We ran PBEsol on ZrGaAl (Pmma) (remark: doubtful: it relaxed to a cell whose proportions differ from the given one's by over 8%) and found that its formation energy is -0.48 eV per atom. When intermetallic ScAgIn2 (#225) is calculated with HSE03, the theoretical band gap is 0.00 eV. When the cadmium gallium hafnium oxide CdGa2HfO6 (#164) is calculated with r2SCAN+D3(BJ), the volume is 11.7 Å³ per atom. We ran r2SCAN on Ba3Pt3Al2ZnIn3 (#8) and found that its mean distance from Zn to its 6 nearest neighbours is 2.733 Å and its mean distance from Al to its 6 nearest neighbours is 2.716 Å. We ran HSE06 on intermetallic LiLuPtSn (#216) and found that its volume is 18.1 Å³ per atom. When intermetallic RuPtGa2 (#123) is calculated with PET-MAD-S 1.6 (machine-learned potential), the bulk modulus is 200 GPa. When Ta2VCu (P42/mmc) is calculated with r2SCAN, the volume is 15.6 Å³ per atom. When HgGa4P4Se (#160) is calculated with r2SCAN+D3(BJ), the volume is 21.4 Å³ per atom. When InAl2GaPSb3 (#8) is calculated with PET-OMat-S (machine-learned potential), the shear modulus (Hill average) is 27.29 GPa, the Young's modulus (Hill average) is 69.18 GPa, the highest zone-centre vibration of the computed cell is 347.6 cm⁻¹, the energy of mixing from InGa3PSb3 and InAl3PSb3 in the R3m structure is 0.694 meV/atom, the Poisson's ratio (Hill average) is 0.267 and the Vickers hardness (empirical estimate) is 4.121 GPa. We ran mTASK on the yttrium zinc nickel germanide YZnNiGe2 (#119) and found that its theoretical band gap is 0.00 eV. We ran r2SCAN on intermetallic LaAgCuZn3 (#187) and found that its lattice constant a is 5.375 Å, its lattice constant c is 4.330 Å, its density is 7.762 g/cm³ and its mean distance to the nearest neighbour is 2.705 Å. When the sodium iridium sulfide NaIrS2 (#166) is calculated with LC-ωPBE, the theoretical smallest direct gap is 6.191 eV. When WO3 (P21/c) is measured, the volume is 13.24 Å³/atom (diffraction). When tungstia (#57) is calculated with r2SCAN, the volume is 14.0 Å³ per atom. When the yttrium scandium indium nitride Y2ScInN4 (#47) (under 10 GPa pressure) is calculated with DD-RSH-CAM, the theoretical band gap is 1.73 eV. We ran B1WC on Ba2ZnSeO6 (Fm-3m) (-1.2% biaxial strain in the (001) plane) and found that its theoretical band gap is 1.25 eV. When Mg4GeS5 (#79) is calculated with PET-MAD-S 1.6 (machine-learned potential), the bulk modulus is 73 GPa. When intermetallic BaPdZn2Sn (#44) (under 2 GPa pressure) is calculated with BEEF-vdW, the volume is 23.8 Å³ per atom. We ran PBEsol on intermetallic ZnAu2Sn (#6) and found that its lowest optical phonon at the zone centre (negative if imaginary) is 39.51 cm⁻¹. We ran optPBE-vdW on CaC2N2Se2 (#15) (+3.6% strain along [010], no Poisson relaxation) and found that its energy relative to the unstrained cell is 3.904 meV/atom and its uniaxial stress, positive in tension is 1.844 GPa. When LuCu2GaS4 (I-4) is calculated with HSE06, the volume is 20.9 Å³ per atom. We ran MACE-MPA-0 (machine-learned potential) on intermetallic Ni2GaZn (#194) and found that its formation energy is -0.25 eV per atom. When intermetallic Fe2CoSn (#216) is calculated with r2SCAN, the lowest optical phonon at the zone centre (negative if imaginary) is 182.5 cm⁻¹. When La2Co4Si3Ge (#38) is calculated with SevenNet-l3i5 (machine-learned potential), the formation energy is -0.73 eV per atom. We ran AM05 on intermetallic Hf2Au3Rh (#99) and found that its density of states within about 0.2 eV of the Fermi level is 0.463 states/eV per atom.